Simulation summary

DFT (PBE) predicts that WGeSiO₆ (P2) (uniaxially strained by -1.5% along [001]) has a lattice parameter a of 4.677 Å, a b of 6.468 Å, a c lattice constant of 5.257 Å, a mass per unit volume of 4.291 g cm⁻³, a mean nearest-neighbour distance of 1.704 Å and a shortest Si nearest-neighbour distance of 1.635 Å. DFT-LDA gives MnGaGe (P4/nmm) a magnetic moment per atom of 0.75 μB per atom. When it is measured, the saturation moment per atom is 0.5533 μB (4.2 K, saturation magnetization). DFT (PBE) predicts that ordered NiGe₀.₅Si₀.₅ (P2₁/m) has a volume of 13.1 Å³/atom. DFT (r2SCAN) gives FePtSi₄ (R3̄m) (at the lattice parameters of FeNiSi₄) a density of electronic states g(E) within roughly 0.2 eV on either side of the Fermi level of 0.327 states/eV per atom. PET-OMAD-S (machine-learned potential) gives Cs2AuTlI6 (P4/mmm) (at 8 GPa) a volume of 33.3 Å³/atom. PET-OMat-S (machine-learned potential) gives InFe₃O₆ (R3) an elastic modulus C44 of 65.71 GPa, a Poisson's ratio (Hill) of 0.321, a longitudinal acoustic velocity (polycrystalline average) of 6.884 km s⁻¹, an aggregate shear-wave velocity VS of 3.533 km s⁻¹ and a ΘD (elastic) of 526.4 K. PBE+D3(BJ) predicts that NbMoSe₂S₂ (P3m1) (P3m1 configuration, 10% heteroatomic pairs) has a density of electronic states g(E) within roughly 0.4 eV on either side of the Fermi level of 0.384 states/eV per atom and a total energy with respect to the P3m1 configuration with 40% unlike-atom pairs of 3.161 meV/atom. DFT-LDA gives Ge₄SSe₂Te (Pm) a harmonic average of the effective mass of holes over crystal directions of 0.470 mₑ. DFT (PBEsol) gives MgNd₂Cu₂ (P4/mbm) (biaxially strained by -0.8% in the (001) plane) a lattice parameter a of 7.501 Å, a c lattice constant of 3.927 Å, a mass per unit volume of 6.612 g cm⁻³, a mean nearest-neighbour distance of 2.797 Å, a shortest Nd nearest-neighbour distance of 2.942 Å and a d_max from Nd to its first coordination shell of 2.976 Å. Experiment gives unstrained MgNd2Cu2 (P4/mbm) a = 7.783, c = 3.84 Å (X-ray diffraction). DFT (PBE) gives BiFeO3 (C2/m) (remark: not the ground state) a density of electronic states g(E) within roughly 0.4 eV on either side of the Fermi level of 0.573 states/eV per atom, a spin polarization P close to the Fermi level of -54.40 % and a largest local spin magnetic moment μ_spin of 3.028 μB. In the lab, BiFeO3 (R3c) shows an ordered moment of 3.8 μB (for Fe, approximate). DFT (PBEsol) gives Ti3Fe3Sn2 (P-6m2) (on the lattice of Mn3Fe3Sn2) a magnetic moment per atom of 0.33 μB per atom. optB88-vdW predicts that GaAl₂Sb₂As (P3m1) has a volume of 28.6 Å³/atom. DFT (PBEsol) gives a 2D sheet of Sn₂Ge₂P₂IBr (both in-plane lattice constants changed by +0.75%) (remark: doubtful: the k-points may have missed a band edge, or a crossing of bands) a CBM depth below vacuum of 4.32 eV. DFT (r2SCAN) predicts that TiIrSi₂ (P2₁/m) (+2% biaxial strain in (001), no Poisson relaxation) has a density of electronic states g(E) within roughly 0.2 eV on either side of the Fermi level of 0.483 states/eV per atom, an energy difference ΔE with respect to the unstrained lattice of 14.12 meV/atom and a half-trace of the in-plane stress tensor (compression negative) of 7.824 GPa. DFT (PBEsol) predicts that Mg₂Sn₂GeO₈ (C2/m) has a harmonic average of the effective mass of holes over crystal directions of 6.740 mₑ. MACE-MPA-0+D3(BJ) (machine-learned potential) gives Zn₃Bi₂S₂Cl₈ (C2/m) (biaxially strained by -1% in the (001) plane) a volume of 23.4 Å³/atom.